First-principles data

According to HSE06, a Hg_{Ga} center in orthorhombic GaMg2SbN4 in Pmn2_1 (1 in 4) (remark: doubtful: it includes the strain energy of another functional's geometry) has a substitution energy E_sub of 5.25 eV.

According to PBEsol, orthorhombic Ga2CuZnEu in I2_12_12_1 has a theoretical density of 7.780 g/cm³, an avg. NN distance r_NN of 2.588 angstrom, an a-axis length of 5.903 angstrom, a unit cell dimension b of 5.911 angstrom, a unit cell dimension c of 20.57 angstrom and an average distance between Cu and its 4 nearest neighbours of 2.460 angstrom.

At the PBEsol level, tetragonal SnTiO4 in I4_1md shows a volume per atom of 11.3 Å³/atom.

According to r2SCAN, the tetragonal ordered MgZr0.5Ti0.5(110) surface in P4mm (10.5 Å film) has an E_surf of 1.39 J/m2.

According to MS-PBEl, orthorhombic TaCa5N4F2 in Amm2 (remark: doubtful: a missing or small moment may come from starting with too little spin, or none) has a density of states N(E) averaged over approximately E_F ± 0.4 eV of 0.196 states/eV per atom.

According to r2SCAN+SOC, a Mg_{Li} center in rhombohedral RuLiO3 in R-3c (1 in 8) (remark: doubtful: a missing or small moment may come from starting with too little spin, or none) has a density of states N(E) averaged over approximately E_F ± 0.4 eV of 0.602 states/eV per atom.

At the PBEsol level, the (010) surface of Au5Ag in Cmmm (12.4 Å film) (remark: doubtful) shows an electron work function of 5.08 eV.

At the SG4 level, a neutral Pd interstitial in La2PdCuGe2 in P-6m2 (24-atom cell, from the pure elements) (remark: doubtful: it includes the strain energy of another functional's geometry) shows a formation enthalpy of 0.25 eV.

According to HSE06, a two-dimensional structure of orthorhombic MnTeMoO6 in P2_12_12 (2 layers) (remark: not the ground state) has a calculated electronic band gap of 2.90 eV.

When InCo2Fe (Fm-3m) is measured, a = 5.716 Å (diffraction). According to r2SCAN, Heusler InCo2Fe has an a-axis length of 5.946 angstrom, a theoretical density of 9.118 g/cm³, an avg. NN distance r_NN of 2.575 angstrom and an average distance between In and its 8 nearest neighbours of 2.575 angstrom.

According to r2SCAN, the rhombohedral HfZnN2(10-10) surface in R-3m (9.5 Å film) has an avg. NN distance r_NN of 1.963 angstrom, a height difference between the highest and lowest nuclei in the film of 9.962 angstrom and a minimum atomic pair distance r_min of 1.813 angstrom.

At the LDA level, Y2AuZn in P4/mmm shows a density of states N(E) averaged over approximately E_F ± 0.4 eV of 0.769 states/eV per atom.

At the vdW-DF-cx level, the (110) surface of FeRh2In in Fm-3m (6.5 Å film) shows a density of states N(E) averaged over approximately E_F ± 0.2 eV of 0.703 states/eV per atom, a near-E_F spin polarization of -42.51 % and a largest atomic spin magnetic moment of 3.331 μ_B.

When Fe3Ge (Pm-3m) is measured, the saturation moment per atom is 1.65 μB (cubic). According to PBEsol, L12 Fe3Ge has a magnetic moment per atom of 1.57 μB/atom.

According to HSE06, a two-dimensional structure of PtHf2Se3Te3 has a calculated largest gap near E_F of 0.906 eV and a calculated HOMO-LUMO gap of 0.906 eV.

At the HSE12 level, UNCl in P4/nmm shows a largest atomic spin magnetic moment of 1.582 μ_B.

According to r2SCAN+D3(BJ), monoclinic ordered GaP0.375As0.625 in P2 has a calculated largest gap near E_F of 1.453 eV and a calculated HOMO-LUMO gap of 1.453 eV.

At the r2SCAN+D3(BJ) level, a two-dimensional structure of monoclinic WSeTe in C2/m (2 layers) shows an energy of cleavage of 0.43 J/m2.

At the HSE06 level, the hexagonal WPdP2(11-20) surface in P6_3/mmc (8.5 Å film) shows a density of states N(E) averaged over approximately E_F ± 0.2 eV of 0.336 states/eV per atom.

At the r2SCAN level, the trigonal TaZr2C2N(11-20) surface in P3m1 (8.1 Å film) shows a calculated electronic band gap of 0.00 eV.

At the PET-MAD-S 1.6 (machine-learned potential) level, the orthorhombic ZnCa3(100) surface in Pnma (11.8 Å film) shows an E_surf of 0.66 J/m2.

At the MEAM (force field) level, orthorhombic Cu5Pd4 in Immm shows a G_VRH of 48.18 GPa, a VRH Young's modulus of 131.8 GPa, a Poisson's ratio (Hill) of 0.368, a longitudinal acoustic velocity (polycrystalline average) of 4.630 km s⁻¹, a transverse acoustic velocity v_T in polycrystalline form of 2.114 km s⁻¹ and a θ_D^el of 303.9 K.

At the HSE06+D3(BJ) level, trigonal ordered NbSe0.25S1.75 in P3m1 shows a density of states N(E) averaged over approximately E_F ± 0.4 eV of 0.402 states/eV per atom and an excess enthalpy over a mechanical mixture of P-3m1 NbSe2 and P-3m1 NbS2 of 1.011 meV atom⁻¹.

According to PBEsol, monoclinic Al4Ga6AsN3P6 in C2 has an E_f of -0.46 eV per atom.

According to LDA, a Va_{La}⁰ center in rhombohedral Co2La2Si in R-3m (35-atom cell, from the pure elements) (remark: doubtful: it includes the strain energy of another functional's geometry) has a formation enthalpy of 2.48 eV.

At the MS1 level, the tetragonal PbTe2(100) surface in I4/mcm (13.8 Å film) shows an E_vac − E_VBM of 4.72 eV.

At the rVV10 level, a Na_{As} center (3-fold site) in alpha-As2Te3 in C2/m (1 in 12) shows an a-axis length of 13.83 angstrom, a unit cell dimension b of 4.204 angstrom, a unit cell dimension c of 10.49 angstrom, an average distance from the dopant site to its 3 nearest neighbors of 3.133 angstrom and a change in average atomic volume of -1.348 %.

At the HSE06 level, W substituting for Pd in MoSi2-type Ti2Pd in I4/mmm (20% W) shows a density of states N(E) averaged over approximately E_F ± 0.4 eV of 0.608 states/eV per atom.

Measurements on MoMgO4 (C2/m) find a band gap of 4.97 eV (single crystal, optical absorption edge). At the r2SCAN level, wolframite-type MoMgO4 in P2/c shows a calculated largest gap near E_F of 2.878 eV and a calculated HOMO-LUMO gap of 2.878 eV.

According to TM, BaSrPt2Ga2 in P-3m1 has a density of states N(E) averaged over approximately E_F ± 0.2 eV of 0.586 states/eV per atom.

According to r2SCAN, monoclinic CoAl13Nb12 in P2/m (far pair) (remark: doubtful: the cell, or its vacuum, may be too small for this result) has a pair binding energy (negative = bound) of 0.214 eV.

At the PBEsol level, a Sb_{Ti} center in MAX-phase GaTi2N (1 in 16) shows a substitution energy E_sub of 4.91 eV.